We ran DFT (LDA) on hexagonal Re-Fe compound ReFe9 [P-6m2, hexagonal] and found that its V/N is 10.2 Å³/atom.
When hexagonal In2SbF [P-6m2, hexagonal] (4 GPa) is calculated with DFT (LDA), the V/N is 20.5 Å³/atom.
When cubic hafnium dioxide [Fm-3m, cubic] is calculated with DFT-PBEsol, the V/N is 10.7 Å³/atom. As measured, it has a volume of 11.15 Å³/atom (diffraction).
When monoclinic strontium hafnium lead oxide (Sr2HfPbO6) [C2/m, monoclinic] is calculated with MS2, the V/N is 14.2 Å³/atom.
We ran MACE-MPA-0 (machine-learned potential) on α-quartz silicon dioxide [P3_221, trigonal] (biaxially strained by -4.5% in the (0001) plane) and found that its V/N is 12.3 Å³/atom. As measured, unstrained SiO2 (P3221) has a volume of 12.58 Å³/atom (298 K, diffraction).
We ran DFT-r2SCAN on tetragonal tin silicide (SnSi2) [I-4m2, tetragonal] and found that its V/N is 24.6 Å³/atom.
When Ga2Al3N4As [Imm2] is calculated with DFT-r2SCAN, the V/N is 12.7 Å³/atom.
We ran PBE+D3(BJ) on ZnSnO2 [P4mm] and found that its V/N is 16.7 Å³/atom.
We ran DFT-PBEsol on monoclinic WTa3C2N2 [Cm, monoclinic] (biaxially strained by +2.4% in the (100) plane) and found that its V/N is 11.1 Å³/atom.
When tetragonal Ba3GeO5 [I4/mcm, tetragonal] (biaxially strained by +0.5% in the (001) plane) is calculated with PET-OMat-S (machine-learned potential), the V/N is 18.1 Å³/atom.
When trigonal ordered AlP0.5As0.5 [P3m1, trigonal] is calculated with PET-OMat-S (machine-learned potential), the V/N is 22.2 Å³/atom.
When rhombohedral W-Ru compound WRu [R-3m, rhombohedral] is calculated with DFT-r2SCAN, the V/N is 14.8 Å³/atom.
When rhombohedral ordered GaP0.6As0.4 [R3m, rhombohedral] (ε_[0001] = -0.5%, uniaxial) is calculated with DFT-PBEsol, the V/N is 21.0 Å³/atom.
When monoclinic Bi5SbSe4Te5 [Cm, monoclinic] (biaxially strained by -2.4% in the (001) plane) is calculated with SevenNet-l3i5+D3(BJ) (machine-learned potential), the V/N is 30.4 Å³/atom.
We ran MACE-MPA-0+D3(BJ) (machine-learned potential) on orthorhombic cesium lutetium titanium oxide (CsLuTi2O6) [Amm2, orthorhombic] (1.5 GPa) and found that its V/N is 12.4 Å³/atom.
We ran rSCAN on rock-salt barium sulphide and found that its V/N is 33.4 Å³/atom. In the lab, BaS (Fm-3m) shows a volume of 32.58 Å³/atom (diffraction).